Computed values

Ce3Co2Zn2 (space group C2/m, monoclinic), at 6 GPa by r2SCAN meta-GGA => volume 18.2 Å³/atom
BaZnO2 (space group P4/nmm, tetragonal) by DFT (PBEsol) => volume 14.8 Å³/atom [lab value: BaZnO2 (P3121): volume = 17.00 Å³/atom (diffraction)]
GaAl3As2P2 (space group Pm), -4.5% uniaxial strain along [010] by SevenNet-0+D3(BJ) (machine-learned potential) => volume 21.1 Å³/atom
InGa2BN4 (space group R3m, rhombohedral) by r2SCAN meta-GGA => volume 11.0 Å³/atom
La4CoAg2 (space group C2/m, monoclinic), at 4 GPa by PET-OMat-S (machine-learned potential) (remark: doubtful: it relaxed to a cell whose proportions differ from the given one's by over 8%) => volume 26.1 Å³/atom
SnGe5Pb2 (space group Pmm2, orthorhombic), [001] axis strained uniaxially by -2.25% by rSCAN => volume 28.7 Å³/atom
Cs6OSe2 (space group P-3m1, trigonal), at 0.5 GPa by HSE06 hybrid DFT => volume 38.1 Å³/atom
Bi2Te3 (space group P-3m1, trigonal), +1% (0001) biaxial strain by HSE06+D3 => volume 36.0 Å³/atom [lab value: unstrained Bi2Te3 (R-3m): volume = 33.95 Å³/atom (diffraction)]